DFT results

## La2Lu4O9 in C2/m, #12
HSE06 hybrid DFT results
average volume per atom: 14 Å3/atom

## Li10Pd3Si2 in Cm, #8
r2SCAN+rVV10 results
average volume per atom: 14 Å3/atom

## Li3Ru5Si2 in R-3m, #166
r2SCAN meta-GGA results
average volume per atom: 12 Å3/atom

## Gd2O3 in R-3c
DFT (PBE) results
average volume per atom: 16 Å3/atom
experiment: Gd2O3 (Ia-3): volume 15.70 Å³/atom (diffraction)